Computed values

| compound | space group | method | result | measured |
|---|---|---|---|---|
| rhombohedral CuAlNCl | R3m | PBE+D3(BJ) | density 3.719 g/cm³; average nearest-neighbour interatomic distance 2.012 Å; a-axis length 3.407 Å; unit cell dimension c 18.65 Å; ⟨d_NN⟩ (Cu site, 3-fold coordination) 1.968 Å | - |
| trigonal Zn2Ga2Se5 | P-3m1 | PBE+D3(BJ) | density 6.118 g/cm³; average nearest-neighbour interatomic distance 2.573 Å; a-axis length 3.730 Å; unit cell dimension c 14.98 Å; avg. 1NN shell distance (Se site) 2.641 Å | - |
| Sn4Ge3C | P-43m | DFT-PBE | density 5.628 g/cm³; average nearest-neighbour interatomic distance 2.446 Å; a-axis length 5.924 Å; avg. 1NN shell distance (Sn site) 2.320 Å | - |
| orthorhombic Ag2Hg2Cl3Br | Pmm2 | DFT-PBE | density 6.114 g/cm³; average nearest-neighbour interatomic distance 2.716 Å; a-axis length 4.264 Å; unit-cell parameter b 5.425 Å; ⟨d_NN⟩ (Hg site, 6-fold coordination) 3.211 Å | - |
| orthorhombic WRe2 | Fmmm | DFT-PBEsol | density 20.50 g/cm³; average nearest-neighbour interatomic distance 2.685 Å; a-axis length 3.109 Å; unit-cell parameter b 4.404 Å; unit cell dimension c 13.16 Å; ⟨d_NN⟩ (Re site, 8-fold coordination) 2.691 Å | - |
| 2H-tungsten disulphide | P6_3/mmc | rev-vdW-DF2 | density 7.634 g/cm³; average nearest-neighbour interatomic distance 2.416 Å; a-axis length 3.170 Å; unit cell dimension c 12.39 Å; ⟨d_NN⟩ (S site, 3-fold coordination) 2.416 Å | density 7.5 g/cm³ (tungstenite, hexagonal, 283 K), a = 3.154, c = 12.362 Å (tungstenite) |
| tetragonal NbO2 (niobium(IV) oxide) | I4_1/amd | DFT (LDA) | density 6.152 g/cm³; average nearest-neighbour interatomic distance 1.980 Å; a-axis length 3.959 Å; unit cell dimension c 8.604 Å; closest interatomic contact involving niobium 1.980 Å | NbO2 (tetragonal, I41/a): density 5.9 g/cm³ (theoretical density) |
| tetragonal CdMnBi2 | P4/nmm | DFT-PBEsol | density 10.23 g/cm³; average nearest-neighbour interatomic distance 2.996 Å; a-axis length 4.613 Å; unit cell dimension c 8.925 Å; ⟨d_NN⟩ (Cd site, 12-fold coordination) 3.237 Å | - |
| trigonal ordered Cd0.75Zn0.25S | P3m1 | DFT-r2SCAN | density 4.595 g/cm³; average nearest-neighbour interatomic distance 2.465 Å; a-axis length 4.066 Å; unit cell dimension c 13.40 Å; ⟨d_NN⟩ (Cd site, 4-fold coordination) 2.529 Å | - |
| trigonal PbZnS2 | P3m1 | DFT-PBE | density 5.181 g/cm³; average nearest-neighbour interatomic distance 2.488 Å; a-axis length 3.952 Å; unit cell dimension c 7.977 Å; ⟨d_NN⟩ (Zn site, 4-fold coordination) 2.395 Å | - |
| hexagonal CaGa2 | P6/mmm | DFT-PBEsol | density 4.654 g/cm³; average nearest-neighbour interatomic distance 2.728 Å | - |
| tetragonal TaAs (tantalum monoarsenide) | I4_1md | DFT-PBEsol | density 12.44 g/cm³; average nearest-neighbour interatomic distance 2.597 Å; a-axis length 3.432 Å; unit cell dimension c 11.60 Å; ⟨d_NN⟩ (As site, 6-fold coordination) 2.603 Å | a = 3.435, c = 11.641 Å (body-centred tetragonal NbAs type, literature crystal structure determination) |